Computed values

| crystal | symmetry | system | expt. | functional | remark | result |
|---|---|---|---|---|---|---|
| Ca6TiO8 | #225 | - | - | r2SCANh | - | average volume per atom 14 Å³/atom |
| FeCuAl | #129 | - | - | r2SCAN+rVV10 | - | incompressibility 145 GPa |
| AgZn2GaO4 | #121 | - | - | r2SCAN meta-GGA | - | elongation of the Wulff polyhedron 1.16; flatness of the equilibrium crystal habit 1; fractional area of the dominant set of symmetry-equivalent faces on the Wulff polyhedron 74 %; surface energy weighted by Wulff facet area fractions 0.956 J/m²; formation energy E_f of 5 nm NPs -1.351 eV atom⁻¹; sphericity of the Wulff shape 0.90 |
| (110) Na15Ge4 surface | #220 | - | - | RPBE | relaxed again to a volume 9% larger than its try's | RPBE adsorption energy of N 0.25 eV |
| ordered GeSe0.5S0.5 | #11 | - | - | r2SCAN meta-GGA | - | shear modulus 17 GPa; modulus of elasticity 41 GPa |
| SrBe2N2 | #140 | - | - | HSE06 hybrid DFT | - | Nv*K* for holes (HSE06) 4.2; minimum effective mass of holes over all directions at the HSE06 level 1.68 m_0; mh* in the heaviest direction (HSE06) 14.29 m_0; minimum vertical separation between the two highest valence bands near the VBM (HSE06) 0.15 eV; assured Nv*K* for holes (HSE06) 3.6; assured HSE06 hole DOS effective mass 4.69 m_0 |
| (100) La3SbO3 surface | #12 | - | - | r2SCAN meta-GGA | - | E_surf 0.6 J/m² |
| La4Ni3Sn8 | Pmm2 | - | - | r2SCAN+rVV10 | - | magnetic moment 0.0 Bohr magnetons per atom |
| KSi2N3 | Cmc21 | - | - | r2SCAN meta-GGA | - | ρ_calc 3.40 g/cc; energy relative to the most stable decomposition products 21 meV/atom; cohesive energy 5.20 eV atom⁻¹ |
| Ag6ZnSn | Pmm2 | (010) surface, sites: 2 | - | RPA, on RPBE's structures | relaxed again to a volume 8% larger than its try's | RPA adsorption energy of CO 0.02 eV |
| GeIrO4 | #65 | - | - | r2SCAN meta-GGA | the magnetic order is undecided | magnetic moment 0.0 Bohr magnetons per atom |
| La3AlO6 | #36 | - | - | HSE06 hybrid DFT | - | computed Eg 5.8 eV |
| BaSiO3 | P21/c | - | - | r2SCAN meta-GGA | - | incompressibility 74 GPa |
| LiSn2As3 | #9 | - | - | r2SCAN+rVV10 | - | ρ_calc 4.91 g/cc; energy relative to the most stable decomposition products 4 meV/atom; cohesive energy 3.21 eV atom⁻¹ |
| double perovskite Ba2NiWO6 | - | - | volume 13.11 Å³/atom (diffraction) | r2SCAN+rVV10 | - | average volume per atom 13 Å³/atom |
| Ta2Mo2C3 | #12 | dilute Ti solute | - | r2SCAN meta-GGA | - | ΔH_sol(Ti) -2.14 eV; ΔH_sol(Ti) at saturation -0.01 eV; ΔV per Ti atom -1.7 Å^3 |
| Pb15Tm8GeSb8O48 | P1 | (100) surface | - | r2SCAN meta-GGA | perhaps lowered by a distortion | E_surf 1.1 J/m² |
| ScNi2In2 | #164 | - | - | r2SCAN meta-GGA | - | average volume per atom 18 Å³/atom |
| O'3-NaNiO2 | C2/m | (10-1) surface | - | r2SCAN+U | - | adsorption energy of H2O at a cation site -0.66 eV; adsorption energy of NH3 at a cation site -0.43 eV; H2O adsorption energy minus NH3 adsorption energy on a metal/metalloid cation -0.23 eV |
| La2Pd5Cu5 | Pmmm | - | - | r2SCAN meta-GGA | - | incompressibility 126 GPa |
| (110) Ge6SiO8 surface | #216 | - | - | r2SCAN+rVV10 | the crystal distorts in a learned potential | electron affinity χ from a semilocal functional 3.71 eV; ionization energy (IE) calculated with a semilocal XC functional 6.38 eV |
| Ag3BiTe4 | #121 | - | - | r2SCAN+rVV10 | - | ΔHf 0.0 eV atom⁻¹ |
| Y2AgHg | #225 | - | - | r2SCAN meta-GGA | - | ρ_calc 8.20 g/cc; energy relative to the most stable decomposition products -1 meV/atom; cohesive energy 3.36 eV atom⁻¹; density of states at the Fermi level 0.75 per eV per atom |
| Sr5Nb5O17 | #71 | - | Sr5Nb5O17 (Pnnm): volume 13.62 Å³/atom (295 K, diffraction) | GGA-PBEsol | - | average volume per atom 14 Å³/atom |
| ordered Cd0.25Zn0.75S | #215 | - | - | r2SCAN meta-GGA | - | incompressibility 73 GPa |
| YGa3S6 | #148 | - | - | r2SCAN meta-GGA | - | ΔHf -1.1 eV atom⁻¹ |
| (102) KAg2Te2 surface | #139 | - | - | r2SCAN+rVV10 | - | workfunction 4.4 eV |
| (112) TaFeSi2 surface | #71 | - | - | r2SCAN meta-GGA | - | E_surf 2.3 J/m² |
| (10-11) Zr6CO surface | #155 | - | - | r2SCAN meta-GGA | - | E_surf 1.9 J/m² |
| CdZnSn2Sb4 | I-4 | - | - | r2SCAN+rVV10 | - | incompressibility 47 GPa |
| Ca3AuN | #62 | neutral N monovacancy (VN), under nitrogen-rich conditions | - | r2SCAN meta-GGA | - | formation enthalpy 2.1 eV |
| (41-50) Nb7Ru6B8 surface | #175 | - | - | r2SCAN meta-GGA | - | E_surf 3.4 J/m² |